CuTa2CS2 (space group P3m1)
functional: HSE06
K_0: 163 GPa

Hf2FeKO6 (space group Amm2)
functional: PET-OMat-S (machine-learned potential)
remark: not the ground state
K_0: 133 GPa

Ag5Ti2 (space group I4/mmm)
functional: PET-OMat-S (machine-learned potential)
K_0: 91 GPa

NbN (space group Fm-3m), on the lattice of HfN
functional: MACE-MPA-0 (machine-learned potential)
K_0: 228 GPa
observed: unstrained NbN (Fm-3m): bulk modulus = 348 GPa

BaOsGeO6 (space group P-31m)
functional: MACE-MPA-0 (machine-learned potential)
K_0: 54 GPa

BeHg2Te3 (space group I4/mmm)
functional: PBEsol
K_0: 60 GPa

Fe2TiSi3 (space group Cmmm)
functional: PET-OMat-S (machine-learned potential)
K_0: 165 GPa

Ag2LuNaCl6 (space group R3), at p = 6 GPa
functional: PBEsol
K_0: 59 GPa

SiSe2 (space group P-3m1)
functional: rVV10
K_0: 40 GPa

Ir2Nb (space group C2/m), fixed CrIr2 cell
functional: MACE-MPA-0 (machine-learned potential)
K_0: 622 GPa

Pd6MnCr (space group P4/mmm)
functional: PET-OMat-S (machine-learned potential)
K_0: 128 GPa

Ti6CuCo5 (space group Cmmm)
functional: PBEsol
K_0: 174 GPa

Al5B2P2As5 (space group R3m)
functional: MACE-MPA-0 (machine-learned potential)
K_0: 85 GPa

Co2Cu2TeO6 (space group C2/m)
functional: MACE-MPA-0 (machine-learned potential)
K_0: 77 GPa

CoRu7Ta2 (space group P3m1)
functional: PET-OMat-S (machine-learned potential)
K_0: 246 GPa

NaO2Cl (space group Cmcm)
functional: PBEsol
K_0: 22 GPa